Computed values

Nb6CuAsP (space group P-6) | PBEsol | calculated band gap 0.00 eV
(010) YS2 surface (space group C2/m), 4.3 Å thin film | LDA | calculated band gap 1.83 eV
VMoGe4 (space group Cmme) | HSE06 | calculated band gap 0.00 eV
Ti2Ru3Ni2Al3 (space group P4mm) | HISS | calculated band gap 0.00 eV
(11-20) Sc2Ir3Zn surface (space group P-3m1), 13.3 Å thin film | BLYP | calculated band gap 0.00 eV
MnPdPt4 (space group C2/m) | HSE06 (remark: not the ground state) | calculated band gap 0.00 eV
(100) TiW3N4 surface (space group Imm2), 7.1 Å thin film | r²SCAN | calculated band gap 0.00 eV
WMo3Se4Te4 (space group Cm), sheet, 3 layers | HSEsol | calculated band gap 0.64 eV
Ca2Bi2Te3SeBr2 (space group Cm) | HSE06 | calculated band gap 1.99 eV
W5S7Se3 (space group Cm) | TM | calculated band gap 1.04 eV [observed: WS1.4Se0.6 (alloy, P63/mmc): optical gap 1.81 eV (1 layer, micro-photoluminescence peak)]
K2PbMoWO8 (space group R3m) | evGW@r2SCAN (remark: doubtful: the step to a band edge, which was taken from another method's bands, may not hold here) | calculated band gap 6.02 eV
(100) MgZn2Te3 surface (space group I-4m2), 6.5 Å thin film | r2SCAN+D4 | calculated band gap 2.05 eV
ScGeBiTe4 (space group R3m), atomically thin sheet, 2-layer | vdW-DF2 | calculated band gap 0.00 eV
Co4Zn (space group I4/m) | LDA | calculated band gap 0.00 eV
Mn4OsGe (space group Cmmm) | HSEsol | calculated band gap 0.00 eV
Al5As3Sb2 (space group Imm2), (010) surface, 10.4 Å film | HISS | calculated band gap 1.38 eV
PbSbO2I (space group Cmcm) | LDA | calculated band gap 1.48 eV [observed: PbSbO2I (alloy, I4/mmm): band gap 2.48 eV (UV/Vis diffuse reflectance)]
(11-20) TaVB4 surface (space group P6/mmm), 6.1 Å thin film | HSE06 | calculated band gap 0.00 eV
(100) CoPt2Ni surface (space group I4/mmm), 9.4 Å thin film | MVS | calculated band gap 0.00 eV
Cs2KRbCa4Bi4 (space group I4mm) | MS2 | calculated band gap 1.12 eV
Ge2Bi2Se5 (space group P-3m1) | GW (G₀W₀@r2SCAN) | calculated band gap 0.61 eV
Fe2Co5Ge (space group Pbam) | HSE06 | calculated band gap 0.00 eV
(11-20) Ga2Al2P3As surface (space group P3m1), 9.7 Å thin film | r2SCAN+D4 | calculated band gap 1.93 eV
(010) In4GaPAs4 surface (space group Cm), 6.3 Å thin film | HSE06 | calculated band gap 1.02 eV
Zr6AlAs2, (10-10)-oriented slab, thickness ≈ 13 Å, indices referred to the ordered cell | HISS | calculated band gap 0.00 eV
(110) CrTaC2 surface (space group P4/mmm), 6.5 Å thin film | HSE06 | calculated band gap 0.00 eV
(11-20) Ru5Pt surface (space group P-6m2), 5.4 Å thin film | HSE06 | calculated band gap 0.00 eV
(110) orthorhombic BaVS3 surface, 5.7 Å thin film | HSE06 (remark: doubtful) | calculated band gap 0.70 eV
(010) SnTiO3 surface (space group P2_1/m), 7.5 Å thin film | optB86b-vdW | calculated band gap 2.70 eV [observed: bulk SnTiO3 (R-3): band gap 1.82 eV (powder, diffuse reflectance)]
(11-20) Ga2Al3PAs4 surface (space group R3m), 6.0 Å thin film | HISS | calculated band gap 1.20 eV
(110) BaCa3Se4 surface (space group P4/mmm), 12.2 Å thin film | HSEsol | calculated band gap 2.87 eV
(100) RbNaSe surface (space group P4/nmm), 4.8 Å thin film | PBEsol+D3(BJ) | calculated band gap 1.55 eV